First-principles data

tetragonal HfZrO₄ (space group I4₁/a) by r²SCAN → D_calc 8.302 g/cm^3, mean nearest-neighbour distance 2.052 angstrom, a 5.066 angstrom, c lattice constant 10.40 angstrom, average bond length from Hf to its 4 closest atoms 2.046 angstrom
tetragonal NiRh₄ (space group I4/mmm) by GGA-PBEsol → formation energy from the elements 0.0 eV/atom
orthorhombic PtMg₂Ba (space group Cmcm) by PBEsol+SOC → density of states N(E) averaged over approximately EF ± 0.4 eV 0.552 states/eV per atom
TaTiSi2 (space group Pmc21), 2 + 2 superlattice by GGA-PBEsol → formation energy from the elements -0.7 eV/atom
triclinic Zn₃Cd₃SeSTe₄ (space group P1), 2 + 2 superlattice by GGA-PBEsol → formation energy from the elements -0.4 eV/atom
monoclinic Ge₂HfZrO₆ (space group Pm), 1 + 1 superlattice by SevenNet-l3i5 (machine-learned potential) → B0 104 GPa
monoclinic BiSbTe₂Se₂ (space group C2/m), 2 + 2 superlattice by MVS → electron band mass 0.25 m_e
ScNi4Au (space group F-43m) by r²SCAN → formation energy from the elements -0.4 eV/atom
monoclinic Ca₆S₅ (space group C2/m) by r²SCAN → average bond length from Ca to its 5 closest atoms 2.846 angstrom
rhombohedral HgCdPb₂S₃Se (space group R3m), 1 + 1 superlattice by r2SCAN+rVV10 → calculated electronic band gap 0.6 eV
cubic MnTe (space group Fm-3m) by HSE (remark: not the ground state; doubtful: it includes the strain energy of another functional's geometry) → formation energy from the elements -0.5 eV/atom [experiment: MnTe (P63/mmc): formation enthalpy = -0.5633 eV/atom (298 K)]
tetragonal Pd₂Zr₂Hf₂AgMg (space group P4mm), 1 + 1 superlattice by r²SCAN → D_calc 9.453 g/cm^3, mean nearest-neighbour distance 2.852 angstrom, a 3.331 angstrom, c lattice constant 14.01 angstrom, average bond length from Mg to its 13 closest atoms 3.111 angstrom, average bond length from Ag to its 13 closest atoms 3.037 angstrom
orthorhombic BiGaInCoLa (space group Pmmm), 1 + 1 superlattice by GGA-PBEsol → formation energy from the elements -0.4 eV/atom
rhombohedral WFe₃Zr₂ (space group R-3m) by r²SCAN → calculated electronic band gap 0.0 eV
tetragonal Co₄Si (space group I4/m) by GGA-PBEsol → formation energy from the elements -0.3 eV/atom
ScCoB2 (space group Amm2) by GGA-PBEsol → transverse elastic wave velocity in the polycrystal 3.935 km/s, Debye temperature (elastic) 585.6 K
rhombohedral IrAlTa₃Zr₃ (space group R3), 1 + 1 superlattice by GGA-PBEsol → formation energy from the elements -0.3 eV/atom
tetragonal Al₂YLaO₆ (space group P4/mmm), 2 + 2 superlattice by GW (G0W0 from HSE06) → calculated electronic band gap 5.1 eV
rhombohedral Cu₂SiGeAs₂Te₂ (space group R3m), 1 + 1 superlattice by WC → density of states N(E) averaged over approximately EF ± 0.4 eV 0.306 states/eV per atom
cubic TiBaS₃ (space group Pm-3m) by SCAN → calculated electronic band gap 0.0 eV [experiment: TiBaS3 (hexagonal room-temperature phase, P63cm): band gap = 0.3 eV (300 K, scanning tunnelling spectroscopy)]
tetragonal SnTiS₄ (space group I-4), 1 + 1 superlattice by r²SCAN → D_calc 3.038 g/cm^3, mean nearest-neighbour distance 2.297 angstrom, a 5.631 angstrom, c lattice constant 10.16 angstrom, average bond length from Sn to its 4 closest atoms 2.410 angstrom, average bond length from Ti to its 4 closest atoms 2.274 angstrom
MnSeTe, nanosheet, two layers, parallel, Se over Se by LDA → net spin moment 1.0 μB per atom
orthorhombic InIr₂Ca₂ (space group Immm) by SCAN (remark: doubtful: it includes the strain energy of another functional's geometry) → formation energy from the elements -0.6 eV/atom
rhombohedral PbCo₃Ca₂ (space group R-3m) by MACE-MPA-0 (machine-learned potential) → formation energy from the elements 0.1 eV/atom
trigonal PtAg₂ (space group P-3m1) by GGA-PBEsol → calculated electronic band gap 0.0 eV
trigonal Sn₂AuCuU₂ (space group P-3m1), 2 + 2 superlattice by MACE-MPA-0 (machine-learned potential) → Hill shear modulus 33.75 GPa, modulus of elasticity (Hill average) 91.31 GPa, Poisson's ratio νH in the Hill approximation 0.353, vL (polycrystal) 3.412 km/s, transverse elastic wave velocity in the polycrystal 1.628 km/s, Debye temperature (elastic) 197.1 K
CeAuSbBi (space group Pmm2) by MACE-MPA-0 (machine-learned potential) → formation energy from the elements -0.6 eV/atom
orthorhombic Rh₂MnLa₂ (space group Immm) by r²SCAN → net spin moment 0.8 μB per atom
trigonal SnZn₃Co₂MgSi (space group P3m1), 1 + 1 superlattice by TM → density of states N(E) averaged over approximately EF ± 0.4 eV 0.416 states/eV per atom
tetragonal Cu₂Co₈NbTa (space group P-4m2), 1 + 1 superlattice by GGA-PBEsol → formation energy from the elements -0.1 eV/atom
tetragonal Ag₂PdCdY₄ (space group P4/mmm), 1 + 1 superlattice by optB88-vdW → density of states N(E) averaged over approximately EF ± 0.4 eV 0.761 states/eV per atom
Ni₃GeTe₂, nanosheet, two layers, turned 180°, Te over Te by r2SCAN+D3(BJ) → a 3.900 angstrom, mean nearest-neighbour distance 2.458 angstrom, height difference Δz between the highest and lowest atoms 13.90 angstrom, center-to-center interlayer distance 8.766 angstrom